How well do first-principles methods describe ernstburkeite (C2H30MgO18S2)?

Volume. In the lab it is 9.89 Å³/atom (diffraction). Calculations give 9.32 Å³/atom with r²SCAN+rVV10.